Simulation summary

GeAs2Te4 [Pnma] was studied in r2SCAN+rVV10, where its elastic stiffness constant C44 equals 0.6 GPa, its elastic stiffness constant C55 equals 15.6 GPa and its elastic stiffness constant C66 equals 32.2 GPa.

Within r2SCAN+U, alpha-MnNaO2 [#12] is found to have a largest spin magnetic moment in an atom-centered sphere of 3.32 μB. Measurements on MnNaO2 (C2/m) find an ordered moment of 2.92 μB (for Mn, neutron powder diffraction).

tetragonal GdCsS4 [#125] was studied in r2SCAN+rVV10, where its spacing between the uppermost valence band and the next one of like spin equals 0.66 eV.

monoclinic SnK2P2O7 [#14] was studied in r2SCAN shifted to the HSE06 gap, where its index of refraction for b-polarized light (589 nm) equals 1.67, its principal refractive index at 589 nm (axis nearly normal to the ab plane) equals 1.69 and its principal refractive index at 589 nm (5° from a) equals 1.70.

Within r2SCAN meta-GGA, orthorhombic Sn4PtLa2 [#38] is found to have a cell volume per atom of 27.4 Å3/atom.

Within HSE06 hybrid DFT, monoclinic CdBiBr [#8] is found to have a theoretical Eg (direct) of 1.30 eV, a bandgap calculated with spin–orbit coupling (SOC) of 0.40 eV and a theoretical SOC-corrected minimum direct gap of 0.58 eV.

La3Rh4Ge4 [I-43m] was studied in r2SCAN meta-GGA, where its theoretical electronic band gap equals 0.00 eV.

Within r2SCAN shifted to the HSE06 gap, monoclinic LaNaP4O12 [#14] is found to have an index of refraction for b-polarized light (589 nm) of 1.58, an index of refraction for a-polarized light (589 nm) of 1.59 and a refractive index at 589 nm normal to the ab plane of 1.61.

tetragonal SnY5S4 [#87] was studied in r2SCAN meta-GGA, where its electric field gradient Vzz at Sn equals 1.41 ×10²¹ V/m², its η of the EFG at Sn equals 0.00, its electric field gradient Vzz at S equals -0.93 ×10²¹ V/m², its η of the EFG at S equals 0.00, its S quadrupolar coupling magnitude equals 1.56 MHz and its highest ν_NQR(S) equals 0.779 MHz.

trigonal Mo2TlKO8 [#164] was studied in r2SCAN shifted to the HSE06 gap, where its n⊥c (λ = 589 nm) equals 1.89 and its refractive index at 589 nm for light polarized along c equals 1.93.

Within r2SCAN+rVV10, La6Bi3Sb2Se [C2/m] is found to have a ρλ along the worst axis of 59.4 ×10⁻¹⁶ Ω m².

Within r2SCAN meta-GGA, orthorhombic Sn2Lu [#63] is found to have a rigidity modulus of 39.9 GPa, an E-modulus of 99.7 GPa, a Poisson's coefficient ν of 0.25, a density of 9.13 g/cm3, a B of 65.0 GPa and a universal anisotropy of 0.51.